First-principles data

| crystal | space group | case | experiment | method | remark | result |
|---|---|---|---|---|---|---|
| CsAg3O2 | P-3m1 | - | - | GLLB-SC | - | effective mass of electrons 1.32 mₑ |
| BaMgHfZrO6 | I-4 | - | - | mBJ | - | effective mass of electrons 1.29 mₑ |
| HfZrO4 (HZO) | No. 11 | - | - | HSE06@PBE | - | computed bandgap energy 6.24 eV |
| H2SO4 (sulfuric acid) | No. 19 | - | - | r2SCAN+rVV10 | - | effective mass of electrons 0.54 mₑ |
| akimotoite (MgSiO3) | R-3 | -1.5% biaxial strain in the (0001) plane | unstrained MgSiO3 (enstatite, Pbca): band gap 8.8 eV (300 K, normal-incidence specular reflectance) | HSE06+D3(BJ)-ATM | - | computed minimum direct band gap 8.451 eV |
| Sb2O3 | Pccn | +0.5% biaxial strain in the (010) plane | unstrained Sb2O3 (Pccn): volume 16.56 Å³/atom (diffraction) | MACE-MPA-0 (machine-learned potential) | - | volume per atom 19.0 Å³/atom |
| CaHgSnSe3 | No. 174 | - | - | PBE | - | computed bandgap energy 0.39 eV |
| α-quartz silica | No. 152 | +2% [0001] uniaxial strain, lateral dimensions fixed | - | SevenNet-l3i5 (machine-learned potential) | - | E(ε) − E(0) 1.433 meV atom⁻¹; uniaxial tensile stress (negative in compression) 1.701 GPa |
| andalusite (Al2SiO5) | - | +1.5% strain applied along the [001] axis | - | PBEsol | - | effective mass of electrons 0.44 mₑ |
| FeCl2 (ferrous chloride) | No. 12 | - | FeCl2 (R-3m): ordered moment 4.5 μB (for Fe, neutron diffraction) | rSCAN | not the ground state | largest atomic spin magnetic moment 3.585 μB |
| HfZrSi2O8 | No. 6 | - | - | HSE06 | - | computed minimum direct band gap 6.066 eV |
| GeSiO4 | Fmmm | at 12 GPa | - | GLLB-SC | - | computed minimum direct band gap 8.442 eV |
| Pd3Nb2Se8 | No. 55 | (010)-plane biaxial strain: -1.2% | - | PBE | - | longest center-to-vertex distance in the Se coordination polyhedron 2.658 angstrom; lattice strain perpendicular to the (010) planes 0.779 % |
| SnCdTe2 | No. 129 | under an applied pressure of 4 GPa | - | rev-vdW-DF2 | - | ρ 7.216 g cm⁻³; nearest-neighbor distance averaged over all atoms 2.986 angstrom; mean Cd-site bond distance (CN = 3) 2.996 angstrom |
| Sc2Ge2O5 | P-3m1 | - | - | rVV10 | - | directionally averaged hole effective mass (harmonic mean) 1.825 mₑ |
| Cs2PdF6 | No. 225 | +2% strain applied along the [111] axis | - | r²SCAN | doubtful | directionally averaged hole effective mass (harmonic mean) 5.707 mₑ; E(ε) − E(0) 0.220 meV atom⁻¹ |